First-principles data

ordered Si0.5Ge0.5O2 [P-42_1m, tetragonal], superlattice with 2/2 periodicity
functional: PET-OMAD-S (machine-learned potential)
mean atomic volume: 8.6 Å3/atom

ordered NiCuAl0.5In0.5 [P3m1, trigonal], superlattice with 2/2 periodicity
functional: PW91
mean atomic volume: 14.1 Å3/atom

CsNaS [P4/nmm, tetragonal]
functional: PBE
mean atomic volume: 31.1 Å3/atom
measured: volume 30.43 Å³/atom (diffraction)

GaAs [R-3m, rhombohedral]
functional: GFN1-xTB (tight binding)
mean atomic volume: 25.4 Å3/atom
measured: GaAs (F-43m): volume 22.59 Å³/atom (diffraction)

antiperovskite Mn3GaC [Pm-3m, cubic]
functional: PBEsol
mean atomic volume: 10.7 Å3/atom
measured: volume 11.83 Å³/atom (diffraction)

diamond cubic Si [Fd-3m]
functional: LDA
mean atomic volume: 19.7 Å3/atom
measured: volume 20.02 Å³/atom (diffraction)

ordered Mg0.25Cd0.25Zn0.5O [Pm, monoclinic], superlattice with 1/1 periodicity
functional: SevenNet-l3i5 (machine-learned potential)
mean atomic volume: 13.4 Å3/atom

BaSrTiRuO6 [P4mm, tetragonal], superlattice with 1/1 periodicity
functional: SevenNet-0 (machine-learned potential)
mean atomic volume: 12.8 Å3/atom

Al2VSbO8 [P3m1, trigonal], superlattice with 1/1 periodicity
functional: optB88-vdW
mean atomic volume: 23.2 Å3/atom

PtPdGe2 [Pmc2_1, orthorhombic]
functional: PBE
mean atomic volume: 16.8 Å3/atom

PdNiGeSi [Pm]
functional: MACE-MPA-0 (machine-learned potential)
mean atomic volume: 14.3 Å3/atom

β-CuPd, superlattice with 1/1 periodicity
functional: MEAM (force field)
mean atomic volume: 12.7 Å3/atom
measured: CuPd (Pm-3m): volume 13.34 Å³/atom (diffraction)

GaScAs2 [R3m, rhombohedral]
functional: PBE
mean atomic volume: 26.4 Å3/atom

AgAlSeS [I2_12_12_1, orthorhombic], superlattice with 1/1 periodicity
functional: PET-OMAD-S (machine-learned potential)
mean atomic volume: 22.3 Å3/atom

Cu3Sn [P6_3/mmc, hexagonal]
functional: MACE-MPA-0 (machine-learned potential)
mean atomic volume: 14.5 Å3/atom
measured: Cu3Sn (Cmcm): volume 14.27 Å³/atom (293 K, diffraction)

In2AlBN4 [P3m1, trigonal], superlattice with 1/1 periodicity
functional: PET-OMAD-S (machine-learned potential)
mean atomic volume: 11.8 Å3/atom